Simulation summary

1. tetragonal Y2Ga3N5 (yttrium gallium nitride) (space group I4/mmm): PET-OMat-S (machine-learned potential) minimum optical phonon frequency ω_min at the Γ point (imaginary modes negative) -300.6 cm^-1
2. rhombohedral SnGeSeTe (space group R3m), +1.12% shear strain between [0001] and [1-100]: PBE (remark: doubtful) hole eff. mass (directional harmonic avg.) 0.147 m_0
3. monoclinic NaLiCo2O4 (sodium lithium cobalt oxide) (space group P2/m): MACE-MPA-0 (machine-learned potential) minimum optical phonon frequency ω_min at the Γ point (imaginary modes negative) 140.9 cm^-1
4. TaNb2AsO10 (space group Pm), -3% uniaxial strain along [010]: HSE06 calculated energy gap 1.82 eV
5. L12 Ni3Fe, +1.5% uniaxial strain along [001], other dimensions held: WC magnetization M 1.18 μ_B/atom; vs observed: unstrained Ni3Fe (Cu3Au type, Pm-3m): saturation moment per atom = 1.2 μB (0 K, ordered state)
6. Cd3Zn2Se4Te (space group Cm): PET-OMat-S (machine-learned potential) volume 28.4 A^3/atom
7. tetragonal RbZn4As3 (rubidium zinc arsenide) (space group P4/mmm), +1.5% biaxial strain in the (001) plane, other dimensions held: PET-OMat-S (machine-learned potential) (remark: without LO-TO splitting) maximum zone-center phonon frequency (no LO-TO splitting) 206 cm^-1
8. trigonal Cu2ZnSnO4 (copper zinc tin oxide) (space group P-3m1): SevenNet-l3i5 (machine-learned potential) volume 13.7 A^3/atom
9. siderite (FeCO3) (space group R-3c), +1.6% biaxial strain in the (0001) plane, other dimensions held: LDA magnetization M 0.80 μ_B/atom
10. SrMg4Ti (space group P-6m2): PBE magnetization M 0.22 μ_B/atom
11. rhombohedral In2PAs (space group R3m): PBE (remark: doubtful: it includes the strain energy of another functional's geometry) ΔE_f -0.18 eV atom⁻¹
12. cubic zinc telluride (ZnTe) (space group F-43m): revPBE+D3(BJ) calculated energy gap 1.43 eV; vs observed: band gap = 2.3 eV (300 K)
13. trigonal In4Se3S (space group P3m1): r²SCAN+rVV10 ΔE_f -0.67 eV atom⁻¹
14. WVS2Se2 (space group P-6m2), +2% uniaxial strain along [1-100]: LDA magnetization M 0.00 μ_B/atom
15. ZnSn2O5 (space group Cmcm): PBE (remark: doubtful) hole eff. mass (directional harmonic avg.) 1.273 m_0
16. beta-gallium(II) sulfide (space group P63/mmc), +1.5% uniaxial strain along [1-100], other dimensions held: PBE+D3(BJ) total (electronic + ionic) dielectric constant 8.9; vs observed: unstrained GaS (P63/mmc): static permittivity = 8.63 (average over crystal directions)
17. RbAu3O2 (space group P-3m1): PBE minimum optical phonon frequency ω_min at the Γ point (imaginary modes negative) 19.37 cm^-1
18. trigonal Zn3MgS2Se2 (space group P3m1), +3% uniaxial strain along [1-100]: optB88-vdW calculated direct gap E_g,dir 1.677 eV
19. monoclinic TaSnPt2S8 (tantalum tin platinum sulfide) (space group P2/m), on the lattice of TaSnPt2Se8: r²SCAN+D3(BJ) calculated energy gap 0.00 eV
20. hexagonal WMoO4 (tungsten molybdenum oxide) (space group P-6m2), -1% uniaxial strain along [1-100]: PET-MAD-S 1.6+D3(BJ) (machine-learned potential) minimum optical phonon frequency ω_min at the Γ point (imaginary modes negative) 21.00 cm^-1
21. tetragonal K4HBr3 (space group P4/mmm): SevenNet-0 (machine-learned potential) bulk modulus B_0 13 GPa
22. CuWO4 (space group P-1), -1% uniaxial strain along [010]: PBE maximum local spin moment 0.610 Bohr magnetons, E_strained − E_unstrained 0.569 meV per atom, stress along the uniaxial loading direction (positive for tension) -1.416 GPa; vs observed: unstrained CuWO4 (triclinic cuproscheelite, P-1): ordered moment = 0.67 μB (for Cu)
23. Cu4InGa3O8 (space group P-3m1), -2% biaxial strain in the (10-10) plane: SevenNet-l3i5 (machine-learned potential) volume 11.8 A^3/atom
24. Ga3PSb2 (space group I-4m2): PBE (remark: without LO-TO splitting) maximum zone-center phonon frequency (no LO-TO splitting) 304 cm^-1